Computed values

HSE06+D3(BJ) predicts that In3Te4 in R-3m (+1.5% uniaxial strain along [1-100]) has a density of states within about 0.2 eV of the Fermi level of 0.175 states/eV per atom, an energy relative to the unstrained cell of 1.319 meV/atom and a uniaxial stress, positive in tension of 0.948 GPa.

In experiments on Ir1 V1 (P4/mmm), the volume is 14.00 Å³/atom (diffraction). HSE06 predicts that Ir1 V1 in Pm-3m, cubic has a volume of 14 Å³/atom.

TPSS gives Ir1 Mo1 Ti1 W1 in F-43m, cubic a volume of 15 Å³/atom.

GAM predicts that Ba1 Pd2 Sn2 in C2/m, monoclinic has a formation energy of -0.5 eV/atom.

r²SCAN+D3(BJ) gives Ag1 Na1 O2 in C2/c, monoclinic a hole mass (harmonic mean over directions) of 2.533 m_e.

N12 gives cuprite cuprous oxide (uniaxial [111] strain of +0.75%) an energy relative to the unstrained cell of 0.027 meV/atom and a uniaxial stress, positive in tension of 0.092 GPa.

r²SCAN predicts that HfV3N4 in Pmm2 (on the lattice of HfNb3N4) (remark: doubtful) has a mean distance to the nearest neighbour of 2.196 Å and a mean distance from the V site to its 6 nearest neighbours of 2.211 Å.

HSE06 gives Cl1 Cs1 F6 in R-3m, rhombohedral a volume of 19 Å³/atom.

r²SCAN+rVV10 gives Sc2 Se2 Te1 in R3m, rhombohedral a calculated smallest direct gap of 1.364 eV.

HSE06 gives Be2Sn2PAs3 in C2 (+3% biaxial strain in the (001) plane) a calculated band gap of 1.3 eV.

HSE06+D3(BJ) predicts that Hf3 S1 Se4 Te1 in P3m1, trigonal (uniaxial [11-20] strain of -0.5%) has a volume of 24 Å³/atom.

MACE-MPA-0 (machine-learned potential) predicts that Cu1 Te2 Y1 in R3m, rhombohedral (at the lattice parameters of CuInTe2) (remark: without LO-TO splitting) has a highest zone-center phonon frequency of 208 cm-1.

r²SCAN predicts that Fe2 Gd1 Si2 in I4/mmm, tetragonal (at the lattice parameters of LaFe2Si2) has a density of states within about 0.2 eV of the Fermi level of 0.409 states/eV per atom, a spin polarisation near the Fermi level of -15.03 % and a largest spin moment on one atom of 7.059 μB.

PBEsol gives GeSb (germanium antimonide) in Fm-3m, cubic a volume of 24 Å³/atom.

PBEsol gives Au2 Ge1 S2 Se2 Sr1 in C2, monoclinic (at the lattice parameters of SrAg2GeS2Se2) (remark: without LO-TO splitting) a highest zone-center phonon frequency of 365 cm-1.

PBEsol predicts that Mo4 W5 in P-3m1, trigonal (at the lattice parameters of Ta4W5) has a lowest optical phonon at the zone centre (negative if imaginary) of 108.9 cm⁻¹.